DFT results

[DFT-r2SCAN] KB6 (Pm-3m): electrical resistivity due to phonon scattering at room temperature in the direction of highest conductivity, calculated with r²SCAN = 7.68 μΩ cm, resistivity anisotropy ρ_max/ρ_min (r2SCAN) = 1, Ziman resistivity ρ_e-ph at T = 77 K (r²SCAN) = 0.10 μΩ cm, phonon-limited (1/ρ)(dρ/dT) at room temperature from r2SCAN = 0.72 % per K, Drude relaxation time at room temperature (r2SCAN) = 30.6 fs, ħω_p (r²SCAN) = 4.56 eV
[DFT-r2SCAN] Ba1 N1 Nb1 O2 (Pmc21, #26): theoretical density = 6.35 g/cm³, formation energy with respect to competing phases = -49 meV/atom, cohesive energy = 6.33 eV/atom
[DFT-HSE06] As2 Li2 O8 Th5 (I4/mmm, #139): calculated minimum vertical gap between the valence and conduction bands = 1.60 eV
[derived from a calculation of effective masses (r2SCAN on HSE06+D3's structure, without spin-orbit coupling)] Ag1 Te2 Y1 (P-421m, #113): r2SCAN-calculated electron vs. hole anisotropy contrast = 1.1
[DFT-r2SCAN] In1 Si1 Te3 (R-3, #148): net magnetization = 0.0 μB/atom
[DFT-r2SCAN] In1 K1 S2 (R-3m, #166): mean atomic volume = 24 Å³/atom [lab value: In1 K1 S2 (C2/c): volume 27.91 Å³/atom (diffraction)]
[r2SCAN+rVV10] B1 K1 O6 Si2 (I41/a, #88): theoretical density = 2.71 g/cm³, formation energy with respect to competing phases = 12 meV/atom, cohesive energy = 6.27 eV/atom
[DFT-r2SCAN] O28 Rb9 Tl7 V8 (P3m1, #156): formation enthalpy = -2.2 eV/atom
[DFT-HSE06] CaBi2Sb2O9 (Fmm2): calculated band gap = 2.5 eV
[time-dependent LDA] w-AlN: position of the main maximum of −Im(1/ε) in TD-DFT = 21.1 eV
[r2SCAN+rVV10] Lu2MgRh (Fm-3m): width of the photon-energy range with indefinite permittivity = 0.00 eV, CIE 1976 a,b chroma = 9, L* value = 64, redness (a*) = -2, CIELAB yellow-blue coordinate b* = -9, minimum principal-axis plasma energy ħω_p,min = 4.68 eV
[r2SCAN+rVV10] Cl4 Li1 Na1 Zn1 (Pna21, #33) (remark: without LO-TO splitting): highest-frequency Γ mode without LO–TO splitting = 396 cm-1